DFT results

r²SCAN predicts that HS (Fm-3m) has a density of states within about 0.2 eV of the Fermi energy of 0.446 states/eV per atom and an average Fermi velocity of 9.049 10⁵ m/s.
GGA-PBEsol predicts that IrCo2Ga3 (P4/mmm) (pressurized to 3 GPa) has a magnetization M of 0.09 Bohr magnetons per atom.
LAK gives In2Al2P3As (R3m) a hole conductivity effective mass (directional harmonic mean) of 0.290 mₑ.
MACE-MPA-0 (machine-learned potential) gives Sr2ZrHfO6 (Amm2) (initial space group Cm) a ΔE relative to Amm2 of 0.00 meV per atom.
PET-OMAD-S (machine-learned potential) gives full-Heusler AlTaRu2 a modulus of rigidity (Hill average) of 133.0 GPa, a Young's modulus (Voigt–Reuss–Hill average) of 336.2 GPa, a C11 of 416.9 GPa, a C12 of 147.1 GPa, a C44 of 131.8 GPa and a Poisson's ratio from the Hill-averaged bulk and shear moduli of 0.264.
GGA-PBEsol gives Pd2Ge (P63/mmc) (pressurized to 4.5 GPa) an average volume per atom of 14.3 Å³ per atom.
AM05 gives MnFeCo3Ni3 (Pmmm) a calculated bandgap of 0.00 eV.
PET-MAD-S 1.6 (machine-learned potential) gives YScSi2O7 (C2) (+3.6% (001) biaxial strain) an average volume per atom of 12.6 Å³ per atom.
GGA-PBE gives Mg2ZrGeO6 (R3) a modulus of rigidity (Hill average) of 74.85 GPa, a Young's modulus (Voigt–Reuss–Hill average) of 192.3 GPa, a C11 of 277.6 GPa, a C12 of 127.3 GPa and a C13 of 79.10 GPa.
PET-OMat-S (machine-learned potential) gives KNbO3 (P4mm) (-2.4% (001) biaxial strain) a strain-induced change in total energy of 2.774 meV per atom and a direction-averaged in-plane stress σip (positive for tension) of 0.199 GPa.
PET-OMAD-S+D3(BJ) (machine-learned potential) predicts that InScO3 (P63/mmc) (pressurized to 3 GPa) (remark: without LO-TO splitting) has a highest phonon wavenumber at q = 0 (without LO–TO splitting) of 670 cm^-1.
GGA-PBEsol gives rock-salt YN (Fm-3m) an average volume per atom of 14.3 Å³ per atom. In experiments on YN (Fm-3m), the volume is 14.65 Å³/atom (diffraction).